First-principles data

With DFT (PBEsol), we obtain for cubic GaCoPdHf (F-43m) an elastic tensor component C12 of 173.0 GPa, an elastic tensor component C44 of 53.26 GPa, a largest single-site spin moment (m_max) of 0.300 μB, a Hill-averaged Poisson ratio of 0.430, a speed of sound (longitudinal, polycrystalline) of 4.262 km s⁻¹ and a S-wave velocity of the polycrystalline material of 1.489 km s⁻¹.
Calculations on tetragonal ZnTl2F4 (I4/mmm) with DFT (PBEsol) yield an elastic tensor component C12 of 33.31 GPa, an elastic tensor component C13 of 33.10 GPa, an elastic tensor component C33 of 66.05 GPa, an elastic tensor component C44 of 0.87 GPa and a Hill-averaged Poisson ratio of 0.424.
With DFT-LDA, we obtain for rock-salt BiU an elastic tensor component C12 of 6.81 GPa, an elastic tensor component C44 of 3.97 GPa, a largest single-site spin moment (m_max) of 2.324 μB and a Hill-averaged Poisson ratio of 0.351. Measurements on it find an ordered moment of 3 μB (for U).
Calculations on cubic CoIrScGe (F-43m) (on the lattice of ScIrCoSn) with DFT (PBEsol) yield an elastic tensor component C12 of 89.47 GPa, an elastic tensor component C44 of 38.05 GPa, a largest single-site spin moment (m_max) of 1.040 μB, a Hill-averaged Poisson ratio of 0.356, a speed of sound (longitudinal, polycrystalline) of 4.002 km s⁻¹ and a S-wave velocity of the polycrystalline material of 1.893 km s⁻¹.
Calculations on tetragonal CdNi2Pd (P4/mmm) with r2SCAN meta-GGA yield an elastic tensor component C12 of 143.1 GPa, an elastic tensor component C13 of 133.8 GPa, an elastic tensor component C33 of 183.6 GPa, an elastic tensor component C44 of 81.35 GPa, a largest single-site spin moment (m_max) of 0.640 μB and a Hill-averaged Poisson ratio of 0.342.
Calculations on tetragonal ZnRh2Fe (P4/mmm) with DFT (PBEsol) yield an elastic tensor component C12 of 185.3 GPa, an elastic tensor component C13 of 177.6 GPa, an elastic tensor component C33 of 277.9 GPa, an elastic tensor component C44 of 121.2 GPa, a largest single-site spin moment (m_max) of 3.163 μB and a magnetocrystalline anisotropy per atom (positive favours an easy axis over an easy plane) of -0.002 meV atom⁻¹.
With DFT (PBEsol), we obtain for tetragonal Pt2MnSc (P4/mmm) an elastic tensor component C12 of 126.5 GPa, an elastic tensor component C13 of 146.5 GPa, an elastic tensor component C33 of 288.7 GPa, an elastic tensor component C44 of 99.97 GPa, a largest single-site spin moment (m_max) of 3.553 μB and a μ_orb of the most magnetic element of 0.038 μB.
With DFT (PBEsol), we obtain for rhombohedral Mn2SbBi (R-3m) an elastic tensor component C12 of 38.00 GPa, an elastic tensor component C13 of 54.19 GPa, an elastic tensor component C33 of 80.27 GPa, an elastic tensor component C44 of 46.78 GPa, a largest single-site spin moment (m_max) of 3.775 μB and a Hill-averaged Poisson ratio of 0.319.
With DFT (PBEsol), we obtain for cubic LiRu2Mn (Fm-3m) (remark: not the ground state) an elastic tensor component C12 of 174.8 GPa, an elastic tensor component C44 of 86.92 GPa, a largest single-site spin moment (m_max) of 0.786 μB, a Hill-averaged Poisson ratio of 0.348, a speed of sound (longitudinal, polycrystalline) of 5.718 km s⁻¹ and a S-wave velocity of the polycrystalline material of 2.762 km s⁻¹.
With DFT (PBEsol), we obtain for cubic SnNiMn (F-43m) an elastic tensor component C12 of 81.44 GPa, an elastic tensor component C44 of 43.74 GPa, a largest single-site spin moment (m_max) of 3.257 μB, a Hill-averaged Poisson ratio of 0.325, a speed of sound (longitudinal, polycrystalline) of 4.606 km s⁻¹ and a S-wave velocity of the polycrystalline material of 2.343 km s⁻¹.
With DFT (PBEsol), we obtain for cubic PuS (Pm-3m) an elastic tensor component C12 of 58.78 GPa, an elastic tensor component C44 of 48.09 GPa, a Hill-averaged Poisson ratio of 0.274, a speed of sound (longitudinal, polycrystalline) of 3.661 km s⁻¹, a S-wave velocity of the polycrystalline material of 2.042 km s⁻¹ and a θ_D^el of 252.7 K.
With r2SCAN meta-GGA, we obtain for cubic Ir3Fe (Pm-3m) an elastic tensor component C12 of 245.9 GPa, an elastic tensor component C44 of 211.5 GPa, a largest single-site spin moment (m_max) of 3.243 μB, a Hill-averaged Poisson ratio of 0.286, a speed of sound (longitudinal, polycrystalline) of 5.245 km s⁻¹ and a S-wave velocity of the polycrystalline material of 2.873 km s⁻¹.
With DFT (PBEsol), we obtain for cubic CuIr (Pm-3m) an elastic tensor component C12 of 263.7 GPa, an elastic tensor component C44 of 161.2 GPa, a largest single-site spin moment (m_max) of 0.433 μB and a Hill-averaged Poisson ratio of 0.395.
Calculations on cubic AlNiFeTi (F-43m) with DFT (PBEsol) yield an elastic tensor component C12 of 167.2 GPa, an elastic tensor component C44 of 115.5 GPa, a Hill-averaged Poisson ratio of 0.336, a speed of sound (longitudinal, polycrystalline) of 6.574 km s⁻¹, a S-wave velocity of the polycrystalline material of 3.267 km s⁻¹ and a θ_D^el of 475.6 K.
Calculations on L21 Rh2MnSi with DFT (PBEsol) yield an elastic tensor component C12 of 232.5 GPa, an elastic tensor component C44 of 97.18 GPa, a largest single-site spin moment (m_max) of 3.597 μB, a Hill-averaged Poisson ratio of 0.421, a speed of sound (longitudinal, polycrystalline) of 5.591 km s⁻¹ and a S-wave velocity of the polycrystalline material of 2.059 km s⁻¹.
Calculations on tetragonal InCoHf2 (P4/mmm) with DFT (PBEsol) yield an elastic tensor component C12 of 87.78 GPa, an elastic tensor component C13 of 100.7 GPa, an elastic tensor component C33 of 171.8 GPa, an elastic tensor component C44 of 19.44 GPa, a largest single-site spin moment (m_max) of 0.746 μB and a Hill-averaged Poisson ratio of 0.385.